[WC] MgCd3 [Pm-3m]: theoretical band gap E_g = 0.00 eV; vs observed: MgCd3 (DO_19, P63/mmc): band gap = 0 eV (a metal, no gap)
[HSE06] Pb3ZnS2Se2 [R3m, rhombohedral]: theoretical band gap E_g = 0.52 eV
[LAK] Sr2CuO3 [Immm], -1.2% biaxial strain in the (001) plane: theoretical band gap E_g = 0.00 eV; vs observed: unstrained Sr2CuO3 (single-chain cuprate, Immm): band gap = 1.5 eV
[r2SCAN] TaS [P63/mmc]: theoretical band gap E_g = 0.00 eV